Computed values

BaCaTi2O6 (space group Pmm2), -2.4% biaxial strain in the (100) plane; DFT-HSE06; longest distance from Ca to its first shell of neighbours: 2.850 Å
CoTaSi (space group P4/nmm); DFT (LDA); density of states within about 0.4 eV of the Fermi level: 0.648 states/eV per atom
Mg4Pt3Al (space group P4/mmm); DFT-r2SCAN; formation energy: -0.7 eV per atom
Co2YB2 (space group I4/mmm); DFT-r2SCAN; volume: 12 Å³ per atom; vs experimental value: volume 11.84 Å³/atom (diffraction)
Sn4S7Te (space group P3m1), on the lattice of W4S7Te; rVV10; elastic constant C11: 180.9 GPa; elastic constant C12: 80.28 GPa; elastic constant C13: 79.72 GPa; elastic constant C33: -13.97 GPa; elastic constant C44: -3.49 GPa
chalcopyrite silver gallium diselenide, +0.75% shear strain between [110] and [001]; DFT-HSE06; electron effective mass: 0.12 electron masses
barium manganese arsenide (space group I4/mmm); DFT (LDA); density of states within about 0.2 eV of the Fermi level: 0.797 states/eV per atom; largest spin moment on one atom: 2.491 μB; vs experimental value: ordered moment 3.88 μB (tetragonal ThCr2Si2-type, for Mn, 10 K, neutron powder diffraction)
ScLa5Sb6 (space group C2/m); DFT-HSE06 (remark: doubtful: it includes the strain energy of another functional's geometry); formation energy: -1.4 eV per atom